Calculated properties

Formula & Space group & Theory & Volume [Å³ per atom] & expt. \\
\hline
AgAlGeSe4 & I-4 & r²SCAN & 25 & - \\
Sr3Zr2O7 & I4/mmm & r²SCAN & 15 & - \\
GdAg4Cd & F-43m & r²SCAN & 20 & - \\
CaYTl & P63/mmc & r²SCAN & 29 & - \\
MnVO$_4$ & Cmcm & r²SCAN+U & 12 & - \\
La$_5$B$_2$O$_2$N$_4$ & C2/m & r²SCAN & 15 & - \\
RbScP$_4$O$_{12}$ & C2/c & r²SCAN+rVV10 & 12 & - \\
NaEr$_4$Ge$_4$ & Pnma & r²SCAN & 22 & - \\
α-Bi & - & r²SCAN+D4 & 36 & volume 35.38 Å³/atom (diffraction) \\
V$_6$CrSi & Pm$\bar{3}$ & r²SCAN & 13 & - \\
CoBe2 & Fd-3m & r²SCAN & 8 & - \\
B1 LiCl & - & r²SCAN & 17 & volume 17.00 Å³/atom (diffraction) \\
CoAl$_3$O$_6$ & R3 & r²SCAN+U & 9 & - \\
K$_2$GeF$_6$ & P6$_3$mc & r²SCAN+rVV10 & 14 & K2GeF6 (P-3m1): volume 14.13 Å³/atom (diffraction) \\
sillimanite (Al$_2$SiO$_5$) & Pnma & r²SCAN+rVV10 & 10 & volume 10.38 Å³/atom (298 K, diffraction) \\
BaMo$_2$(PO$_4$)$_3$ & Cc & r²SCAN+U & 14 & BaMo2(PO4)3 (R-3c): volume 13.52 Å³/atom (diffraction) \\
Er6BeS5 & C2/m & r²SCAN & 21 & - \\
Sc2CuSi3 & Fmmm & r²SCAN & 16 & - \\
YAgSn & P6$_3$mc & r²SCAN & 24 & - \\
LaAu$_3$In$_4$ & P4/mmm & PBEsol & 23 & - \\
HfWO$_4$ & I4$_1$/amd & r²SCAN+U & 10 & - \\
RbInTe$_2$ & I4/mcm & r²SCAN & 37 & - \\
MgHf$_4$N$_5$ & I4/m & r²SCAN & 11 & - \\
SrCu$_2$Ga & R$\bar{3}$m & r²SCAN & 21 & volume 20.96 Å³/atom (diffraction) \\
K10Co4O9 & P1 & r²SCAN+U & 19 & - \\
Ba$_2$VO$_4$ & I4/mmm & r²SCAN & 15 & - \\
1T-TiS2 & P-3m1 & r²SCAN+rVV10 & 19 & volume 18.96 Å³/atom (diffraction) \\
CaTbRuH$_6$ & F$\bar{4}$3m & HSE06 & 10 & - \\
rhombohedral C60 polymer (C) & - & r²SCAN+rVV10 & 10 & volume 9.95 Å³/atom (diffraction) \\
Ti$_3$Cu$_2$O & P4$_1$32 & r²SCAN & 13 & - \\
K$_2$CuAs & Cmcm & r²SCAN+rVV10 & 27 & - \\
Ca$_2$IrPdI & P$\bar{6}$m2 & r²SCAN & 27 & - \\